TiMo2Se6 in P3m1, -0.5% biaxial strain in the (0001) plane | HSE06+D3(BJ) | V/N 19 Å^3/atom
Ba3MoO6 in C2/m, +2% biaxial strain in the (010) plane | r²SCAN+D3(BJ) | lowest ω_opt(Γ) (< 0 if imaginary) 67.79 cm^-1 | mean high-frequency relative permittivity 4.453 | directionally averaged long-wavelength refractive index 2.110
RhCu3 in Pmmm, on the lattice of AuCu3 | DFT-PBEsol | DOS near E_F (about ±0.2 eV) 0.984 states/eV per atom | average band velocity magnitude at E_F 2.885 10⁵ m/s | spin polarisation in the vicinity of the Fermi level -10.41 % | largest atomic spin magnetic moment 0.226 μB
1T-PdSe2 | DFT-r2SCAN | lowest ω_opt(Γ) (< 0 if imaginary) 135.3 cm^-1
Sc3ZnS in Pm-3m | PET-OMAD-S (machine-learned potential) | Hill-averaged shear modulus G_H 41.08 GPa | Young's modulus (Voigt–Reuss–Hill average) 104.4 GPa | c11 196.4 GPa | c12 15.48 GPa | c44 22.67 GPa | Poisson's ratio (Hill) 0.271
TaNi5 in F-43m | PBEsol+DMFT | max. long-lived d moment (PM state) 0.146 μB | largest instantaneous d-electron local moment 1.032 μB | effective mass enhancement 1.518
Ba3SrSn8 in Pmn2_1 | DFT-PBEsol | maximum zone-centre phonon frequency ω_max of the modelled cell 181.9 cm^-1 | mixing energy relative to BaSn2 and SrSn2 in the Pnma structure -4.126 meV atom⁻¹
MgPb3Sn2Te6 in C2/m, at 2 GPa | DFT-r2SCAN | V/N 31 Å^3/atom
CaLaZnIn in F-43m | MS-PBEl | formation energy per atom -0.4 eV/atom
Ca2LaN2 in R-3m | HSE06+D3(BJ) | lowest ω_opt(Γ) (< 0 if imaginary) 60.65 cm^-1
Pb2MgI6 in P-31m | r²SCAN+D3(BJ) | formation energy per atom -1.1 eV/atom
PtSn2S3Se3 in P3m1 | r²SCAN+rVV10 | computed lowest direct bandgap 1.476 eV
Nb5Ni in Cmmm, at 20 GPa | PET-MAD-S 1.6 (machine-learned potential) | V/N 15 Å^3/atom; vs experimental value: Nb5Ni (Fd-3m) at ambient pressure: volume = 16.44 Å³/atom (diffraction)
LiMgVO4 in Cmcm | SCAN | computed lowest direct bandgap 3.885 eV; vs experimental value: band gap = 3.43 eV (powder, UV-Vis diffuse reflectance)
HgCd3STe3 in R3m | DFT-PBEsol | formation energy per atom -0.3 eV/atom
RbInSe in Cmcm | DFT-r2SCAN (remark: doubtful: the gap is so narrow that the bands may be crossed or inverted) | computed VBM–CBM gap 0.1 eV